{"compound": "Ba4HfO6", "space_group": "R-3c", "system": "+0.5% biaxial strain in the (0001) plane", "method": "DFT-PBE", "strain normal to the (0001) plane [%]": -0.229}
{"compound": "tetragonal GeZr2NbO8", "space_group": "P-4m2, #115", "method": "MACE-MPA-0 (machine-learned potential)", "formation energy [eV/atom]": -2.74}
{"compound": "zinc-blende GeC", "space_group": "F-43m", "system": "+3.6% uniaxial strain along [111]", "method": "PBE+D3(BJ)", "computed band gap [eV]": 1.51}
{"compound": "RbFeCl3", "space_group": "P63/mmc", "system": "+1% biaxial strain in the (0001) plane", "method": "DFT-r2SCAN", "strain normal to the (0001) plane [%]": -0.391}
{"compound": "tetragonal Zr3Pb2CaO9", "space_group": "P4mm, #99", "system": "ε_biax = -0.5% in the (001) plane", "method": "DFT-HSE06", "computed smallest direct gap [eV]": 4.605}
{"compound": "Li2BiNbO6", "space_group": "R-3", "method": "vdW-DF", "hole mass (harmonic mean over directions) [m_e]": 2.750, "shear modulus (Hill average) [GPa]": 64.71, "Young's modulus (Hill average) [GPa]": 158.9, "elastic constant C11 [GPa]": 189.6, "elastic constant C12 [GPa]": 48.58}
{"compound": "rhombohedral CoRh", "space_group": "R-3m, #166", "method": "rSCAN", "magnetic moment [μB/atom]": 1.37}
{"compound": "rhombohedral NiCo3Ge4", "space_group": "R3, #146", "method": "rSCAN", "density of states within about 0.2 eV of the Fermi level [states/eV per atom]": 0.444}
{"compound": "orthorhombic CoBaSO", "space_group": "Cmcm, #63", "system": "ε_biax = +1% in the (100) plane", "method": "DFT-PBE", "volume [Å³/atom]": 19.6}
{"compound": "Pd2GeSi", "space_group": "P21", "method": "DFT-PBEsol", "lattice constant a [Å]": 4.952, "lattice constant b [Å]": 4.706, "lattice constant c [Å]": 5.153, "density [g/cm³]": 8.726, "mean distance to the nearest neighbour [Å]": 2.480, "β of the conventional cell [°]": 96.38}
{"compound": "HfPtS2Se2", "space_group": "Pm", "system": "-2% uniaxial strain along [010]", "method": "PBE+D3(BJ)", "volume [Å³/atom]": 20.8}
{"compound": "SiC", "space_group": "P3m1", "observed": "SiC (R3m): volume 10.33 Å³/atom (diffraction)", "method": "Tersoff (force field)", "volume [Å³/atom]": 10.5}
{"compound": "monoclinic ordered CoNiGe0.5Si1.5", "space_group": "Pm, #6", "system": "ε_biax = +1.5% in the (001) plane", "method": "DFT-PBE", "volume [Å³/atom]": 12.5}
{"compound": "trigonal ordered VS1.5Se0.5", "space_group": "P3m1, #156", "system": "using the Hf2S3Se cell parameters", "method": "PBE+D3(BJ)", "computed band gap [eV]": 0.00}
{"compound": "monoclinic ordered InP0.75As0.25", "space_group": "Cm, #8", "system": "ε_biax = +1% in the (001) plane", "method": "DFT-r2SCAN", "computed smallest direct gap [eV]": 0.706}
{"compound": "NaCl-type lithium hydride", "system": "under uniaxial strain of +1.5% in the [110] direction", "observed": "unstrained LiH (Fm-3m): highest zone-centre phonon 592.4 cm⁻¹", "method": "PBE+D3(BJ)", "remark": "without LO-TO splitting", "highest zone-center phonon [cm-1]": 702}
{"compound": "orthorhombic Ti2PbSrO6", "space_group": "Amm2, #38", "method": "DFT-PBE", "remark": "doubtful", "electron effective mass [m_e]": 0.77}
{"compound": "trigonal MoReSe2S2", "space_group": "P3m1, #156", "method": "DFT-PBEsol", "density of states at the Fermi level [states/eV per atom]": 0.509}
{"compound": "orthorhombic NiMnCoFe", "space_group": "Pmmm, #47", "method": "DFT-PBE", "density of states within about 0.2 eV of the Fermi level [states/eV per atom]": 1.341, "mean Fermi velocity [10⁵ m/s]": 2.606, "spin polarisation near the Fermi level [%]": 37.22, "largest spin moment on one atom [μB]": 1.658}
{"compound": "monoclinic Ge3Hf3N8", "space_group": "Pm, #6", "method": "DFT-PBE", "electron effective mass [m_e]": 0.29}
{"compound": "hexagonal actinium nitride", "space_group": "P6_3mc, #186", "method": "DFT-PBEsol", "volume [Å³/atom]": 24.2}
{"compound": "tetragonal cupric oxide", "space_group": "P4_2/mmc, #131", "observed": "CuO (C2/c): shear modulus 47 GPa (polycrystal, measured elastic data extrapolated to full density), Young's modulus 125 GPa (polycrystal, measured elastic data extrapolated to full density)", "method": "MACE-MPA-0 (machine-learned potential)", "shear modulus (Hill average) [GPa]": 26.76, "Young's modulus (Hill average) [GPa]": 75.20, "elastic constant C11 [GPa]": 175.9, "elastic constant C12 [GPa]": 72.95, "elastic constant C13 [GPa]": 110.2, "elastic constant C33 [GPa]": 321.6}
{"compound": "orthorhombic bismuth vanadate", "space_group": "Cmmm, #65", "observed": "BiVO4 (Pbcn): volume 13.46 Å³/atom (diffraction)", "method": "DFT-PBE", "volume [Å³/atom]": 13.1}
{"compound": "fluorite-type Sn2Pt", "method": "MS2", "computed band gap [eV]": 0.00}
{"compound": "rhombohedral NbTa2TiN4", "space_group": "R3m, #160", "system": "at a pressure of 2 GPa", "method": "DFT (LDA)", "density of states within about 0.2 eV of the Fermi level [states/eV per atom]": 0.432}
{"compound": "monoclinic Al2Fe2BaO7", "space_group": "C2/c, #15", "method": "PBE+U", "formation energy [eV/atom]": -2.70}
{"compound": "orthorhombic ordered W0.5Mo0.5", "space_group": "Cmmm, #65", "system": "ε_biax = -1.2% in the (001) plane", "method": "RPBE", "density of states within about 0.2 eV of the Fermi level [states/eV per atom]": 0.554, "mean in-plane stress, positive in tension [GPa]": -5.881}
{"compound": "monoclinic SbBN2", "space_group": "C2/m, #12", "system": "ε_biax = -1.2% in the (100) plane", "method": "rVV10", "energy relative to the unstrained cell [meV/atom]": 4.815, "mean in-plane stress, positive in tension [GPa]": -4.634}
{"compound": "LaPbAlNbO6", "space_group": "F-43m", "system": "+2% biaxial strain in the (111) plane", "method": "DFT-r2SCAN", "lattice constant a [Å]": 7.896, "density [g/cm³]": 7.592, "mean distance to the nearest neighbour [Å]": 2.075, "shortest distance from Nb to its first shell of neighbours [Å]": 2.025, "longest distance from Nb to its first shell of neighbours [Å]": 2.045, "strain normal to the (111) plane [%]": -2.259}
{"compound": "monoclinic Ni5S8", "space_group": "C2/m, #12", "system": "(001) plane strained biaxially by +2%, remaining dimensions unchanged", "method": "DFT-PBE", "density of states within about 0.4 eV of the Fermi level [states/eV per atom]": 0.590, "energy relative to the unstrained cell [meV/atom]": 5.312, "mean in-plane stress, positive in tension [GPa]": 2.817}
{"compound": "defect chalcopyrite manganese thiogallate", "system": "magnetic ordering: ferromagnetic", "method": "rSCAN", "magnetic moment [μB/atom]": 0.71}
{"compound": "Mg3PdCu8", "space_group": "P-4m2", "system": "+2.25% shear strain between [100] and [001]", "method": "DFT-PBEsol", "remark": "doubtful", "energy relative to the unstrained cell [meV/atom]": 1.288}